DFT results

Experimentally, FeS (P-62c) has an ordered moment of 3.21 μB (for Fe). Calculations on tetragonal ferrous sulfide with DFT-r2SCAN yield a largest atomic moment of 2.95 μB, a magnetisation of 0.00 T and a lead of parallel spins over the best other order of -359 meV per magnetic atom.

With DFT-r2SCAN, we obtain for Eu₃MgSi₂O₈ (space group P2₁/c, No. 14) (remark: the magnetic order is undecided) a largest atomic moment of 6.78 μB and a magnetisation of 1.37 T.

With DFT-PBEsol, we obtain for K3PtH6 (space group P-3m1) a largest atomic moment of 0.03 μB, a magnetisation of 0.05 T and a size of the spin polarisation at Fermi level of 29 %.

Calculations on Mn2ZnAs2 (space group P2/m) with DFT-r2SCAN yield a largest atomic moment of 4.09 μB, a magnetisation of 0.00 T and a lead of parallel spins over the best other order of -293 meV per magnetic atom.

Calculations on Eu2SnF6 (space group P-3m1) with r2SCAN+rVV10 (remark: the magnetic order is undecided) yield a largest atomic moment of 6.72 μB, a magnetisation of 1.12 T, a size of the spin polarisation at Fermi level of 85 % and a lead of parallel spins over the best other order of 0.0 meV per magnetic atom.

With DFT-PBE, we obtain for MoMn₂B₄ (space group Immm, No. 71) a largest atomic moment of 1.67 μB, a magnetisation of 0.68 T, a size of the spin polarisation at Fermi level of 44 % and a lead of parallel spins over the best other order of 26 meV per magnetic atom.

With r2SCAN+rVV10, we obtain for Cd₃MnSe₄ (space group P3m1, No. 156) a largest atomic moment of 4.30 μB, a magnetisation of 0.00 T and a lead of parallel spins over the best other order of -55 meV per magnetic atom.

Calculations on SrOsO3 (space group Pnma) with DFT-r2SCAN yield a largest atomic moment of 0.98 μB, a magnetisation of 0.38 T, a size of the spin polarisation at Fermi level of 90 % and a lead of parallel spins over the best other order of 15 meV per magnetic atom.